Calculations on Pnma PtSi(100) on Immm Na2PtO2(011) with r²SCAN+rVV10 yield a shortest film–substrate distance of 1.71 angstrom and a potential step due to the interface dipole of 3.55 eV.

With r²SCAN+rVV10 with HSE06 band edges, we obtain for a film of monoclinic MgMoO$_{4}$(110) on tetragonal MgSiAs$_{2}$(110) a valence band offset E$_{v}$(film) − E$_{v}$(substrate) of -4.08 eV and a conduction band offset E$_{c}$(film) − E$_{c}$(substrate) of -0.719 eV.

With r²SCAN+rVV10, we obtain for a face-centered cubic Au(100)/SnSe(010) [Cmcm] junction (remark: this method failed a lab check: work of separation) a work of separation W$_{sep}$ of 1.24 J/m^2.

Calculations on SiO$_{2}$(101) [I-42d] with a hexagonal Sr(0001) overlayer, fit 2 with r²SCAN+rVV10 with HSE06 band edges (remark: this method failed a lab check: a barrier's change between two metals on one substrate) yield a φ$_{Bn}$ of 1.61 eV and a φ$_{Bp}$ of 6.21 eV.

Calculations on BaSb2O6 (P-31m) with r2SCAN meta-GGA yield a volume of 15.8 Å3/atom. In experiments on it, the volume is 15.59 Å³/atom (294 K, diffraction).

Calculations on a cubic VH$_{2}$(111)/cubic TiN(100) junction with r²SCAN+rVV10 yield a work of separation W$_{sep}$ of 1.22 J/m^2, a shortest film–substrate distance of 1.87 angstrom and a Φ(film) − Φ(substrate) of 1.69 eV.

With r²SCAN+rVV10 with HSE06 band edges, we obtain for R-3m Bi3Se4(0001) on P63mc ZnS(0001)B [4H polytype], fit 2 (remark: this method failed a lab check: a barrier's change between two metals on one substrate) a φ$_{Bn}$ of 0.854 eV and a φ$_{Bp}$ of 2.59 eV.

With r²SCAN+rVV10, we obtain for a cubic Cs$_{2}$SnCl$_{6}$(110)/cubic GaAs(110) junction a work of separation W$_{sep}$ of 0.380 J/m^2, a shortest film–substrate distance of 2.24 angstrom and a potential step due to the interface dipole of -0.0731 eV.

Calculations on a film of SiC(110) [F-43m] on C54 RuAl$_{2}$(111) with r²SCAN+rVV10 with HSE06 band edges yield a valence band offset E$_{v}$(film) − E$_{v}$(substrate) of -1.76 eV and a conduction band offset E$_{c}$(film) − E$_{c}$(substrate) of -0.132 eV.

Calculations on TaY on amorphous Al2O3 with r²SCAN with HSE06 band edges (remark: a learned potential made the glass; doubtful) yield a φ$_{Bp}$ of 4.92 eV.

With r²SCAN+rVV10 with HSE06 band edges, we obtain for a film of monoclinic Ta$_{2}$O$_{5}$(100) on tetragonal RbAgO(101) a valence band offset E$_{v}$(film) − E$_{v}$(substrate) of -2.24 eV and a conduction band offset E$_{c}$(film) − E$_{c}$(substrate) of -0.438 eV.

With r²SCAN+rVV10, we obtain for a B1 NdS(100)/fcc Cu(100) junction a work of separation W$_{sep}$ of 1.54 J/m^2, a shortest film–substrate distance of 2.71 angstrom and a Φ(film) − Φ(substrate) of -2.21 eV.

Calculations on a body-centered cubic K(111)/rhombohedral SbI$_{3}$(0001) junction with r²SCAN+rVV10 (remark: this method failed a lab check: work of separation) yield a work of separation W$_{sep}$ of 1.47 J/m^2.

Calculations on a film of orthorhombic AgCuS(110) on cubic LaAlO$_{3}$(110), fit 2 with r²SCAN+rVV10 with HSE06 band edges yield a valence band offset E$_{v}$(film) − E$_{v}$(substrate) of 3.22 eV and a conduction band offset E$_{c}$(film) − E$_{c}$(substrate) of -0.523 eV.

Calculations on a rhombohedral NaHF$_{2}$(01-12)/cubic BaSnO$_{3}$(110) junction with r²SCAN+rVV10 yield a work of separation W$_{sep}$ of 0.947 J/m^2, a shortest film–substrate distance of 2.16 angstrom and a potential step due to the interface dipole of -1.21 eV.

With r²SCAN+rVV10, we obtain for a TiSi$_{2}$(021) [Cmcm]/rhombohedral KDyS$_{2}$(0001) junction (remark: this method failed a lab check: work of separation) a work of separation W$_{sep}$ of 0.353 J/m^2.

With r²SCAN+rVV10, we obtain for P63/mmc SrCuAs(10-12) on F-43m CdS(110) a work of separation W$_{sep}$ of 1.30 J/m^2, a shortest film–substrate distance of 2.44 angstrom and a potential step due to the interface dipole of -1.27 eV.

Calculations on Bi(0001) on top of LaScO$_{3}$(100) with r²SCAN+rVV10 yield an equilibrium interfacial distance d$_{0}$ of 2.59 angstrom.

With r2SCAN meta-GGA, we obtain for monoclinic Ga$_{4}$SiO$_{8}$ (C2/m) a shear modulus of 89 GPa and a Young's modulus E of 231 GPa.

With r²SCAN+rVV10, we obtain for P42/mbc PdSe(001) on F-43m InP(100) a work of separation W$_{sep}$ of 1.31 J/m^2, a shortest film–substrate distance of 2.25 angstrom and a potential step due to the interface dipole of 0.776 eV.

With HSE06 with spin–orbit coupling, we obtain for the In$_{0.4375}$Ga$_{0.5625}$As$_{0.625}$Sb$_{0.375}$–In$_{0.1875}$Al$_{0.8125}$As$_{0.5625}$Sb$_{0.4375}$ heterointerface (substrate: InP(001)) a conduction band offset E$_{c}$(second layer) − E$_{c}$(first layer) of 0.737 eV, a valence band offset E$_{v}$(first layer) − E$_{v}$(second layer) of 0.409 eV, a computed E$_{g}$(first layer) of 0.404 eV and a computed E$_{g}$(second layer) of 1.55 eV.

With r²SCAN+rVV10 with HSE06 band edges, we obtain for a film of cubic CuI(110) on tetragonal BaTiO$_{3}$(100) a valence band offset E$_{v}$(film) − E$_{v}$(substrate) of 2.72 eV and a conduction band offset E$_{c}$(film) − E$_{c}$(substrate) of 2.00 eV.

With r²SCAN+rVV10, we obtain for a cubic TiN(100)/trigonal Se(10-10) junction (remark: this method failed a lab check: work of separation) a work of separation W$_{sep}$ of 0.977 J/m^2.

With r²SCAN+rVV10, we obtain for a body-centered cubic Mo(110)/tetragonal TaRu(101) junction a work of separation W$_{sep}$ of 5.83 J/m^2, a shortest film–substrate distance of 2.72 angstrom and a Φ(film) − Φ(substrate) of 0.0118 eV.

With r²SCAN+rVV10 with HSE06 band edges, we obtain for a film of orthorhombic Sb$_{2}$Se$_{3}$(100) on tetragonal Hg$_{2}$GeSe$_{4}$(001) a valence band offset E$_{v}$(film) − E$_{v}$(substrate) of -0.0291 eV and a conduction band offset E$_{c}$(film) − E$_{c}$(substrate) of 0.191 eV.

With a dielectric-dependent hybrid with spin–orbit coupling, we obtain for Ba0.5Pb0.5HfO3/BaZrO3 on BaZrO3(001) a valence band offset E$_{v}$(first layer) − E$_{v}$(second layer) of 0.460 eV, a computed E$_{g}$(first layer) of 4.46 eV and a computed E$_{g}$(second layer) of 5.16 eV.

With r²SCAN+rVV10, we obtain for hexagonal Ti$_{3}$InN$_{2}$ (P6$_{3}$/mmc) (partner: Cu(111)) a work of adhesion to Cu(111) (r2SCAN+rVV10) of 4.27 J/m^2.

With r²SCAN+rVV10, we obtain for Fm-3m SrS(100) on I-42d ZnSnSb2(100), fit 3 a work of separation W$_{sep}$ of 0.186 J/m^2, a shortest film–substrate distance of 3.50 angstrom and a potential step due to the interface dipole of -0.322 eV.

Calculations on R-3m Sb(0001) on Pnma GeS(100) with r²SCAN+rVV10 yield a shortest film–substrate distance of 3.37 angstrom and a potential step due to the interface dipole of -0.0545 eV.

Calculations on Fm-3m NaCl(100) on R-3m NaHoS2(10-14) with r²SCAN+rVV10 yield a work of separation W$_{sep}$ of 0.777 J/m^2, a shortest film–substrate distance of 2.75 angstrom and a potential step due to the interface dipole of -0.788 eV.

With r²SCAN+rVV10, we obtain for an orthorhombic Cu$_{3}$Sn(001)/tetragonal CoSn$_{2}$(110) junction a work of separation W$_{sep}$ of 2.09 J/m^2, a shortest film–substrate distance of 2.66 angstrom and a Φ(film) − Φ(substrate) of 0.128 eV.

Calculations on Ni(001) on top of BaSO$_{4}$(001) with r²SCAN+rVV10 with HSE06 band edges yield a φ$_{Bn}$ of 3.86 eV.